[SCAN] yttrium scandium aluminum nitride (YScAl4N6) (Cm, no. 8), +1.5% biaxial strain in the (001) plane, other dimensions held: hole mass (harmonic mean over directions) = 0.490 m_e
[PBE+D3] SnO (tin(II) oxide), isolated sheet, -0.8% biaxial strain in its plane: electron affinity = 2.87 eV
[optB88-vdW] In2Al3N2As3 (R3m, no. 160): formation energy = -0.32 eV/atom
[PBE] ScPdC2 (P4/nmm), on the lattice of ScAgC2: mean distance to the nearest neighbour = 1.829 Å, mean distance from the Pd site to its 8 nearest neighbours = 2.446 Å
[r2SCANh] hexagonal germanium(IV) oxide: calculated smallest direct gap = 5.112 eV; vs expt.: band gap 6.6 eV (hexagonal, quartz type)
[r²SCAN] intermetallic ScCu2 (I4/mmm, no. 139): density of states within about 0.2 eV of the Fermi level = 0.362 states/eV per atom, mean Fermi velocity = 5.401 10⁵ m/s
[PBEsol] lutetium yttrium aluminum oxide (Lu2YAlO6) (I4/m, no. 87), on the lattice of Lu2ScAlO6: mean distance to the nearest neighbour = 1.931 Å, mean distance from the Y site to its 6 nearest neighbours = 2.104 Å
[r²SCAN] AcN (actinium mononitride) (P63mc, no. 186): volume = 25.0 Å³/atom
[r²SCAN] InGa2Al3N6 (P3m1): volume = 11.5 Å³/atom
[BLYP] cubic sodium metaniobate: calculated band gap = 1.48 eV; vs expt.: optical gap 3.29 eV (cubic, powder, polymerised gel synthesis, UV-visible absorption)
[PBE] Ti2CdPb (Pmmm), +1.5% biaxial strain in the (001) plane: longest distance from Pb to its first shell of neighbours = 3.131 Å, strain normal to the (001) plane = -1.010 %
[PBEsol] Ba4Mg2In2Si3Ge (Fmm2, no. 42): volume = 29.8 Å³/atom
[GLLB-SC] rock-salt magnesium monosulfide, -1% biaxial strain in the (001) plane: calculated band gap = 5.31 eV
[LAK] Na2PdO6 (R-3): volume = 11.3 Å³/atom
[MACE-MPA-0 (machine-learned potential)] CuBiSCl2 (Cmcm, no. 63): volume = 22.8 Å³/atom; vs expt.: volume 21.81 Å³/atom (diffraction)
[PET-OMAD-S (machine-learned potential)] C15 NaPt2: shear modulus (Hill average) = 74.28 GPa, Young's modulus (Hill average) = 188.9 GPa, elastic constant C11 = 214.3 GPa, elastic constant C12 = 99.33 GPa, elastic constant C44 = 88.18 GPa, Poisson's ratio (Hill average) = 0.271